| Crystal | Symmetry | Case | lab value | Theory | Remark | Cell volume per atom [A^3/atom] |
|---|---|---|---|---|---|---|
| Ga₅AlN₆ | Cm | (001)-plane biaxial strain: +3% | - | GFN1-xTB (tight binding) | - | 13.3 |
| Ni2CuAl2 | P3m1 | - | - | DFT (r2SCAN) | - | 13.1 |
| Fe₂CoNi | P2/m | - | - | PET-OMat-S (machine-learned potential) | - | 11.3 |
| corundum-type Ti2O3 | R-3c | +0.5% uniaxial strain along [0001] | unstrained Ti2O3 (R-3c): volume 10.44 Å³/atom (diffraction) | DFT-PBE | - | 10.6 |
| AgKTa2S6 | Cmmm | - | - | DFT (r2SCAN) | - | 21.2 |
| manganese telluride (MnTe) | P6₃/mmc | (0001)-plane biaxial strain: +1.2% | unstrained MnTe (Fm-3m): volume 26.73 Å³/atom (diffraction) | DFT-PBE | doubtful: it relaxed to a cell whose proportions differ from the given one's by over 8% | 24.0 |
| Pt₃In₇ | Im3̄m | - | volume 20.95 Å³/atom (293 K, diffraction) | DFT (LDA) | - | 20.6 |
| CdZnTe2 | R3m | at 1 GPa | - | bond-order (force field) | - | 29.9 |
| W₂Re | Fmmm | - | - | EAM (force field) | - | 14.9 |
| barium monogermanide (BaGe) | Cmcm | - | volume 32.45 Å³/atom (diffraction) | PET-MAD-S 1.6 (machine-learned potential) | - | 33.1 |
| ordered In₀.₃₇₅Ga₀.₆₂₅N | Pm | - | - | PET-OMat-S (machine-learned potential) | - | 13.3 |
| alumina (Al₂O₃) | R3m | ε_[0001] = -2.4%, uniaxial | unstrained Al2O3 (R-3c): volume 8.50 Å³/atom (diffraction) | PBE+D4 | - | 9.0 |
| Sb₄As₃I₃ | C2/m | - | - | PBE+D3(BJ) | - | 29.6 |
| akimotoite (magnesium metasilicate) | R3̄ | - | volume 8.75 Å³/atom (diffraction) | PET-OMat-S (machine-learned potential) | - | 9.1 |
| Er₈CoGa₃ | P6₃mc | - | - | DFT-PBE | - | 24.4 |
| ordered GaSe₀.₇₅S₀.₂₅ | P3m1 | (0001)-plane biaxial strain: -2% | - | PBE+D3(BJ) | - | 23.1 |